First-principles data

| Crystal | Space group | System | expt. | Method | Remark | Result |
|---|---|---|---|---|---|---|
| AlB2-type niobium diboride | No. 191 | - | resistivity 32 μΩ cm (300 K), resistivity 12 μΩ cm (C32, hexagonal), electron–phonon coupling constant 0.36 (polycrystal, by McMillan's formula, McMillan formula from calorimetric Tc and Debye temperature) | DFT-PBEsol | - | basal-plane resistivity due to electron-phonon scattering at 300 K 8.637 μΩ·cm; phonon contribution to the c-axis resistivity at 300 K 8.340 μΩ·cm; total EPC strength λ 0.685; electron mean free path at 300 K 7.708 nm |
| TaCu5 | No. 123 | - | - | DFT-HSE06 | - | formation enthalpy 0.10 eV atom⁻¹ |
| Y3CoZn2 | No. 123 | - | - | DFT-HSE06 | - | lowest Γ-point phonon frequency excluding acoustic modes (imaginary reported as negative) 82.74 cm-1 |
| SiGe3 | R-3m | - | - | DFT-PBEsol | - | cell volume per atom 22.0 A^3/atom |
| Ti2Pt2GeSi | No. 160 | - | - | PET-OMat-S (machine-learned potential) | - | lowest Γ-point phonon frequency excluding acoustic modes (imaginary reported as negative) 81.30 cm-1; average lattice thermal conductivity at 300 K 19.29 W/(m·K); lattice thermal conductivity perpendicular to the c axis at 300 K 19.51 W/(m·K); c-axis phonon thermal conductivity κ_ph at T = 300 K 18.86 W/(m·K); average lattice thermal conductivity of the isotopically pure crystal at 300 K 19.73 W/(m·K) |
| Nb3Au2 | No. 139 | - | volume 17.34 Å³/atom (diffraction) | MACE-MPA-0 (machine-learned potential) | - | cell volume per atom 17.9 A^3/atom |
| Ba2MgInZn2Ga4 | No. 21 | - | - | DFT-r2SCAN | - | formation enthalpy -0.42 eV atom⁻¹ |
| Hf2S3 | No. 166 | - | - | rVV10 | - | cell volume per atom 20.7 A^3/atom |
| Rh6ZnAgGa4 | No. 139 | - | - | DFT-PBEsol | - | bulk elastic modulus 202 GPa |
| K2TlVSe4 | No. 121 | - | - | DFT-HSE06 | - | lowest Γ-point phonon frequency excluding acoustic modes (imaginary reported as negative) 41.27 cm-1 |
| ZrOHI | No. 166 | - | - | rVV10 | - | lowest Γ-point phonon frequency excluding acoustic modes (imaginary reported as negative) 53.02 cm-1 |
| 2H-MoTe2 | P63/mmc | +1.2% shear strain between [11-20] and [0001] | - | vdW-DF-cx | - | ΔE vs. the undeformed cell 0.301 meV/atom; τ_shear 0.255 GPa |
| 1T-PtS2 | P-3m1 | - | a = 3.55 Å (CdI2 type), density 7.66 g/cm³ (298 K) | r2SCAN+D3(BJ) | - | a-axis lattice constant 3.552 Å; lattice parameter c 5.079 Å; crystal density 7.757 g/cm³; mean nearest-neighbour distance 2.387 Å; shortest center-to-vertex distance in the S coordination polyhedron 2.387 Å; longest center-to-vertex distance in the S coordination polyhedron 2.387 Å |
| LiScCuAl | No. 216 | - | - | HSE12s | - | isotropic Poisson ratio (VRH) 0.180; isotropic aggregate V_P 6.536 km/s; polycrystalline transverse sound velocity 4.085 km/s; θ_D^el 538.7 K |
| V2MoSi | Ama2 | - | - | DFT (LDA) | - | cell volume per atom 12.9 A^3/atom |
| BaCaZn2Sn2 | P-3m1 | - | - | AM05 | doubtful: it relaxed to a cell whose proportions differ from the given one's by over 8% | cell volume per atom 26.5 A^3/atom |
| cadmium carbodiimide | No. 14 | lattice fixed to that of HgCN2 | - | rVV10 | - | theoretical band gap 1.58 eV |
| TiSn2S3Se3 | P3m1 | on the lattice of ZrSn2S3Se3 | - | HSE06+D3(BJ) | - | theoretical direct gap E_g,dir 1.164 eV |
| Ba2TiPbO6 | No. 38 | - | - | DFT-r2SCAN | doubtful | hole effective mass m_h* harmonically averaged over directions 0.923 m_e |
| Ca2LaAlO | No. 123 | - | - | DFT (LDA) | - | density of states within about 0.4 eV of the Fermi energy 0.405 states/eV per atom |
| Ba3Ga4O9 | No. 166 | - | - | DFT-PBEsol | - | electron effective mass m* 0.23 m_e |
| In3Ga5P2As6 | No. 160 | ε_biax = +1.6% in the (0001) plane | - | DFT-r2SCAN | - | cell volume per atom 24.8 A^3/atom |
| Y3ScO6 | No. 148 | -1% [11-20] uniaxial strain | - | DFT-PBEsol | without LO-TO splitting | highest optical phonon frequency at Γ 633 cm-1 |
| TiGaSi | No. 63 | +1.6% [010] uniaxial strain | - | r2SCAN+SOC | - | density of states within about 0.2 eV of the Fermi energy 0.492 states/eV per atom; ΔE vs. the undeformed cell 1.823 meV/atom; stress along the uniaxial loading direction (positive for tension) 2.478 GPa |